Simulation summary

We ran SOGGA11 on BaSn2 (P6/mmm) and found that its computed VBM–CBM gap is 0.00 eV. When WPd4 (I4/m) is calculated with SevenNet-l3i5 (machine-learned potential), the incompressibility is 201 GPa. We ran AM05 on Cu2CdSnSe3Te (Aem2) (remark: doubtful: it includes the strain energy of another functional's geometry) and found that its E_form is -0.21 eV/atom. We ran ωB97X on Ba₂OSb₂Sr₂ (I4/mmm) and found that its computed VBM–CBM gap is 5.10 eV. We ran DFT-r2SCAN on LaPtSbO6 (P-31m) and found that its volume is 14.1 Å3/atom. We ran DFT-r2SCAN on Li₆Ta₇ (R3̄m) and found that its E_form is 0.47 eV/atom. We ran rev-vdW-DF2 on Al₃In₃S₂Te₄ (Cm) and found that its effective mass of electrons is 0.24 m_0. When Rh₂Si₂U (Fmmm) (+2.25% biaxial strain in the (110) plane) is calculated with DFT (LDA), the net magnetization is 0.00 Bohr magnetons per atom. When Cl₈Hg₂PdRb₂ (C2/m) is calculated with SCAN+rVV10, the effective mass of electrons is 1.72 m_0. We ran DFT-r2SCAN on double perovskite IrLa₂O₆Zn (at 7.5 GPa) and found that its largest local spin magnetic moment μ_spin is 0.633 μ_B. When IrLa2O6Zn (monoclinic double perovskite, P21/c) at ambient pressure is measured, the ordered moment is 0.87 μB (for Ir, 1.8 K, neutron powder diffraction). When AlGa₅P₂Sb₄ (C2) (-1.6% biaxial strain in the (001) plane) is calculated with DFT-HSE06, the computed VBM–CBM gap is 1.28 eV. When rock-salt mercuric selenide (Fm3̄m) is calculated with DFT-r2SCAN, the lattice parameter a is 5.750 angstrom, the crystal density is 9.768 g/cm3, the mean nearest-neighbour distance is 2.875 angstrom, the minimum first-shell distance around Se is 2.875 angstrom and the longest center-to-vertex distance in the Se coordination polyhedron is 2.875 angstrom. Experimentally, HgSe (F-43m) has a density of 8.26 g/cm³ (298 K). When C₂La₆SbSn (Fm3̄m) is calculated with HSE03 (remark: without LO-TO splitting), the maximum zone-center phonon frequency (no LO-TO splitting) is 366 1/cm. When PdCu4Mg3Zn (Fmm2) is calculated with optB86b-vdW (remark: doubtful: it includes the strain energy of another functional's geometry), the E_form is -0.17 eV/atom. When AuCu5 (Pmmn) (+0.75% uniaxial strain along [001]) is calculated with DFT-r2SCAN, the computed VBM–CBM gap is 0.00 eV. When O₈SSb₈Te₃ (P4/mmm) is calculated with DFT-PBEsol, the E_form is -0.89 eV/atom.